Simulation summary

r2SCAN+D3(BJ)-ATM+SOC gives LaThW2B8 in Amm2 (+0.75% biaxial strain in the (001) plane) a volume of 12 Å³ per atom.
Stillinger-Weber (force field) predicts that zincblende CdS (-1.5% equibiaxial strain in (001)) has a volume of 24 Å³ per atom. Experiment gives unstrained CdS (F-43m) a volume of 24.81 Å³/atom (diffraction).
DFT (PBE) predicts that MgIrP2 in R3m has a volume of 21 Å³ per atom.
MACE-MPA-0 (machine-learned potential) gives HfTiGe2O8 in I-4 a volume of 10 Å³ per atom.
PET-OMat-S (machine-learned potential) predicts that CeIr3 in R-3m has a volume of 18 Å³ per atom. In experiments on it, the volume is 17.65 Å³/atom (diffraction).
WC gives KCaCO3F in P-6m2 (-3.6% equibiaxial strain in (0001)) a volume of 13 Å³ per atom. When unstrained KCaCO3F (P-6m2) is measured, the volume is 14.32 Å³/atom (293 K, diffraction).
DFT (PBEsol) gives LuY in Pm-3m a volume of 30 Å³ per atom.
MACE-MPA-0 (machine-learned potential) gives CuMnSeTe in Cm a volume of 20 Å³ per atom.
PET-OMAD-S (machine-learned potential) predicts that zircon-type LuPO4 in I41/amd has a volume of 12 Å³ per atom. In the lab, LuPO4 (I41/amd) shows a volume of 11.40 Å³/atom (diffraction).
rSCAN predicts that wurtzite AlN in P63mc has a volume of 10 Å³ per atom. Measurements on it find a volume of 10.43 Å³/atom (diffraction).
DFT (PBE) predicts that Ba2HfPbO6 in P4/mmm (+1.5% uniaxial strain along [100]) has a volume of 16 Å³ per atom.
DFT (r2SCAN) gives ordered SnS1.5Se0.5 in Imm2 (uniaxial [100] strain of -1.2%) a volume of 24 Å³ per atom.
DFT (PBEsol) gives MnTe in Cmc21 a volume of 29 Å³ per atom. Measurements on MnTe (P63/mmc) find a volume of 25.20 Å³/atom (diffraction).
PET-OMat-S (machine-learned potential) gives ScGa3C in Pm-3m a volume of 17 Å³ per atom.
DFT (LDA) gives GaAlSb2 in Cm a volume of 28 Å³ per atom.
revPBE+D3(BJ) predicts that ordered Mg0.5Cd0.5Te in I-42d has a volume of 33 Å³ per atom.